Simulation summary

Formula  Space group  Case  experiment  Theory  Result
CoV<sub>2</sub>Se<sub>4</sub>  C2/m  -  -  PBEsol  density of states within about 0.2 eV of the Fermi level 0.732 states/eV per atom
Mg<sub>2</sub>ClBr<sub>3</sub>  -  free-standing 2D crystal  -  r²SCAN  ionization potential 7.78 eV
Fe<sub>2</sub>InP  P2<sub>1</sub>  -2.4% equibiaxial strain in (100)  -  LAK  theoretical band gap 0.00 eV
TlScF<sub>4</sub>  P4/mmm  +2% strain applied along the [001] axis  -  PBE0  theoretical band gap 6.66 eV
InGa<sub>2</sub>AlO<sub>6</sub>  R3  -1% strain applied along the [0001] axis  -  HSE06@PBE  theoretical band gap 4.07 eV
molybdenum ditelluride  -  free-standing 2D crystal  -  PBEsol  work function 4.53 eV
Li<sub>2</sub>NbOsO<sub>6</sub>  R3  -  -  SCAN  density of states within about 0.2 eV of the Fermi level 0.591 states/eV per atom
GaInAsSb  Pmm2  +1% uniaxial strain along [010]  -  PBE  lowest optical phonon at the zone centre (negative if imaginary) 50.06 cm⁻¹
CSi<sub>7</sub>  Pm  -  -  AM05  density of states within about 0.2 eV of the Fermi level 0.083 states/eV per atom
Co<sub>2</sub>Cu  I4/mcm  under 12 GPa pressure  -  PBE  volume 11.2 Å³ per atom
WPtS<sub>4</sub>  P2/m  -  -  vdW-DF-cx  density of states within about 0.2 eV of the Fermi level 0.471 states/eV per atom
zirconium silicate  P2<sub>1</sub>/c  -  ZrSiO4 (I41/amd): volume = 10.94 Å³/atom (diffraction)  PBEsol+U  volume 10.0 Å³ per atom